Crystal; Symmetry; measured; Method; Atomic volume [A^3/atom]
tetragonal Ga5CuMg; P4/mmm; -; r2SCAN meta-GGA; 17.0
tetragonal SnCaLi2S4; I-42m; -; GGA-PBEsol; 20.6
orthorhombic AuLaO3; Pnma; AuLaO3 (Pbcm): volume 15.02 Å³/atom (diffraction); r2SCAN meta-GGA; 14.8
tetragonal PdTa2Ge2; I4/mmm; -; r2SCAN meta-GGA; 17.3
orthorhombic InTeI; Pmmn; InTeI (P21/c): volume 38.96 Å³/atom (diffraction); r²SCAN+rVV10; 35.1
orthorhombic Sn2Cs2BrCl5; Pmc2_1; -; r²SCAN+rVV10; 34.4
orthorhombic NiScLu2C4; Immm; -; r2SCAN meta-GGA; 12.0
rhombohedral Pb2LiSbTe4; R-3m; -; r²SCAN+rVV10; 31.5
monoclinic Li2NH; P2_1/m; -; r2SCAN meta-GGA; 8.0
orthorhombic ZrCuKTe3; Cmcm; -; HSE06+D3; 26.9
Al2Se3; Cc; volume 24.63 Å³/atom (diffraction); r²SCAN+rVV10; 24.8
monoclinic AlCaLiN2; P2_1/c; -; r²SCAN+rVV10; 11.3
rhombohedral HgPbAg2Cl6; R3; -; r²SCAN+rVV10; 25.7
trigonal PbGe5Te6; P3m1; -; r²SCAN+rVV10; 28.8
rhombohedral BaSiF6; R-3m; volume 13.08 Å³/atom (diffraction); r2SCAN meta-GGA; 13.1
cubic Mg2Si; -; volume 21.22 Å³/atom (diffraction); r2SCAN meta-GGA; 21.2
tetragonal GaLi4Ge3; P4/mmm; -; r2SCAN meta-GGA; 15.5
orthorhombic NbZrTe2I2; Imm2; -; r²SCAN+rVV10; 30.9
tetragonal HgLi2I4; P-4m2; -; HSE06 hybrid DFT; 41.5
tetragonal ZnRu; P4/nmm; -; r2SCAN meta-GGA; 13.5
RhPb; P6/mmm; volume 20.61 Å³/atom (diffraction); r2SCAN meta-GGA; 21.0
trigonal Mn2CaN2; P-3m1; -; r²SCAN+rVV10; 12.5
trigonal PtKC3Sb; P-3m1; -; r2SCAN meta-GGA; 18.1
rhombohedral SrLi4TeS2; R-3m; -; HSE06 hybrid DFT; 21.0